Crystal & Symmetry & System & lab value & Functional & Remark & Result \\
\hline
FeMnAs & P$\bar{6}$2m, No. 189 & (10$\bar{1}$0) slab, 21.4 Å slab & - & r²SCAN & - & N(E) within ~0.2 eV of E$_F$ 0.368 states/eV per atom; spin polarisation in the vicinity of the Fermi level 33.60 %; maximum atom-resolved spin moment 3.754 Bohr magnetons \\
Cu$_3$NiPt$_2$ & I4$_1$/amd, No. 141 & (001) slab, 11.0 Å slab & - & optPBE-vdW & - & N(E) within ~0.2 eV of E$_F$ 1.031 states/eV per atom \\
CoPd2Al3 & P4/mmm & - & - & HSE06 & - & N(E) within ~0.2 eV of E$_F$ 0.299 states/eV per atom; spin polarisation in the vicinity of the Fermi level -21.81 %; maximum atom-resolved spin moment 1.433 Bohr magnetons \\
Ga$_2$PdPtZr$_2$ & P$\bar{6}$m2, No. 187 & (11$\bar{2}$0) slab, 8.9 Å slab & - & PBEsol & - & N(E) within ~0.2 eV of E$_F$ 0.766 states/eV per atom \\
Mo$_2$C & R$\bar{3}$m, No. 166 & (11$\bar{2}$0) slab, 5.9 Å slab & - & r²SCAN & - & N(E) within ~0.2 eV of E$_F$ 0.792 states/eV per atom \\
AgCa$_2$ & - & (10$\bar{1}$0)-oriented film, thickness ≈ 7 Å, Mg substituted for the outermost Ca & - & r²SCAN & - & N(E) within ~0.2 eV of E$_F$ 0.705 states/eV per atom \\
Y3Se2 & R-3c & (10-11) surface, 8.5 Å film & - & r2SCAN+D3(BJ)-ATM & - & N(E) within ~0.2 eV of E$_F$ 0.802 states/eV per atom \\
ZrNi2Si2 & P4/nmm & (100) surface, 7.6 Å film & - & r²SCAN & - & N(E) within ~0.2 eV of E$_F$ 0.543 states/eV per atom \\
Co$_2$MnSe$_6$ & C2/m, No. 12 & two-dimensional (2D) nanosheet, layer number N = 1 & - & MS-B86bl & - & N(E) within ~0.2 eV of E$_F$ 0.383 states/eV per atom; spin polarisation in the vicinity of the Fermi level 13.01 %; maximum atom-resolved spin moment 3.040 Bohr magnetons \\
CaIrGaAl & C2/m & (001) surface, 14.2 Å film & - & vdW-DF-cx & - & N(E) within ~0.2 eV of E$_F$ 0.453 states/eV per atom \\
HfTiTaPd & P4mm & (110) surface, 6.8 Å film & - & r²SCAN & - & N(E) within ~0.2 eV of E$_F$ 1.128 states/eV per atom \\
WK$_3$S$_4$ & I$\bar{4}$3m, No. 217 & (001) slab, 19.0 Å slab & - & TASK & doubtful & N(E) within ~0.2 eV of E$_F$ 0.981 states/eV per atom \\
CoIr$_4$Ru$_4$ & - & (100)-oriented film, ~8 Å thick, indexed on the ordered crystal's axes, outermost Ir replaced by Rh & - & PBEsol & - & N(E) within ~0.2 eV of E$_F$ 1.347 states/eV per atom; spin polarisation in the vicinity of the Fermi level -5.52 %; maximum atom-resolved spin moment 0.986 Bohr magnetons \\
Al$_3$MoTi$_2$ & - & (100)-oriented film, ~8 Å thick, indexed on the ordered crystal's axes, outermost Al replaced by Ga & - & r²SCAN & - & N(E) within ~0.2 eV of E$_F$ 0.510 states/eV per atom \\
SnHf$_2$ & I4/mcm, No. 140 & (100) slab, 13.6 Å slab & - & r²SCAN & doubtful & N(E) within ~0.2 eV of E$_F$ 0.532 states/eV per atom \\
Co$_4$Rh$_3$ & R$\bar{3}$m, No. 166 & (11$\bar{2}$0) slab, 5.2 Å slab & - & LDA & - & N(E) within ~0.2 eV of E$_F$ 1.616 states/eV per atom; spin polarisation in the vicinity of the Fermi level -21.31 %; maximum atom-resolved spin moment 1.935 Bohr magnetons \\
FeSi$_2$ & P4/mmm, No. 123 & - & - & OFR2 & - & N(E) within ~0.2 eV of E$_F$ 0.406 states/eV per atom; average Fermi velocity 2.348 10⁵ m/s \\
Sc$_8$Y & I4/mmm, No. 139 & - & - & MS1 & - & N(E) within ~0.2 eV of E$_F$ 1.909 states/eV per atom \\
eta-Mn$_3$N$_2$ & - & - & ordered moment 3.4 μB (for Mn, 11 K, neutron powder diffraction) & r²SCAN & not the ground state & N(E) within ~0.2 eV of E$_F$ 0.390 states/eV per atom; spin polarisation in the vicinity of the Fermi level 13.61 %; maximum atom-resolved spin moment 3.364 Bohr magnetons \\
Mg4Pd5Au & P4/mmm & (101) surface, 12.6 Å film & - & HISS & - & N(E) within ~0.2 eV of E$_F$ 0.241 states/eV per atom \\
RhPtPd4 & - & (001) film, about 13 Å thick (on the ordered crystal's own axes), with Ni for the outermost Pd & - & PBEsol & - & N(E) within ~0.2 eV of E$_F$ 1.783 states/eV per atom; spin polarisation in the vicinity of the Fermi level -19.79 %; maximum atom-resolved spin moment 1.022 Bohr magnetons \\
Rh$_3$W & I4/mmm, No. 139 & (100) slab, 3.8 Å slab & - & r²SCAN & - & N(E) within ~0.2 eV of E$_F$ 1.236 states/eV per atom \\
Cu$_3$Co & C2/m, No. 12 & (010) slab, 3.7 Å slab & - & HSE06 & - & N(E) within ~0.2 eV of E$_F$ 0.264 states/eV per atom; spin polarisation in the vicinity of the Fermi level -1.39 %; maximum atom-resolved spin moment 2.024 Bohr magnetons \\
Ti6GaC & R-3 & (11-20) surface, 11.6 Å film & - & PBEsol & - & N(E) within ~0.2 eV of E$_F$ 1.219 states/eV per atom \\
PtTa & P4/nmm, No. 129 & - & - & PBEsol & - & N(E) within ~0.2 eV of E$_F$ 0.473 states/eV per atom; average Fermi velocity 5.170 10⁵ m/s; Voigt–Reuss–Hill shear modulus 88.97 GPa; modulus of elasticity (Hill average) 239.0 GPa; elastic modulus C$_{11}$ 313.3 GPa; elastic modulus C$_{12}$ 262.7 GPa \\
VMoC$_2$ & P$\bar{3}$m1, No. 164 & - & - & HSE06 & - & N(E) within ~0.2 eV of E$_F$ 0.557 states/eV per atom; average Fermi velocity 4.003 10⁵ m/s \\
Al$_2$CuRu$_3$ & P$\bar{3}$m1, No. 164 & (10$\bar{1}$0) slab, 3.6 Å slab & - & HSE06 & - & N(E) within ~0.2 eV of E$_F$ 0.558 states/eV per atom \\
HgGeSb$_2$ & I$\bar{4}$2d, No. 122 & - & - & GAM & - & N(E) within ~0.2 eV of E$_F$ 0.098 states/eV per atom \\
SnCo$_3$Ta$_2$ & - & (10$\bar{1}$0)-oriented film, thickness: approx. 13 Å, indexing: ordered cell & - & HSE06 & - & N(E) within ~0.2 eV of E$_F$ 0.647 states/eV per atom \\
Nb$_5$S$_2$ & I4/mmm, No. 139 & (110) slab, 7.1 Å slab & - & SCAN+rVV10 & - & N(E) within ~0.2 eV of E$_F$ 0.971 states/eV per atom \\
TiFe2Al & Fm-3m & - & - & TM & - & N(E) within ~0.2 eV of E$_F$ 0.876 states/eV per atom; average Fermi velocity 2.121 10⁵ m/s; spin polarisation in the vicinity of the Fermi level -80.41 %; maximum atom-resolved spin moment 0.589 Bohr magnetons \\
ordered Sr$_{0.5}$Ca$_{0.5}$Si$_2$ & P$\bar{3}$m1, No. 164 & (11$\bar{2}$0) slab, 5.9 Å slab & - & r²SCAN & doubtful & N(E) within ~0.2 eV of E$_F$ 0.353 states/eV per atom \\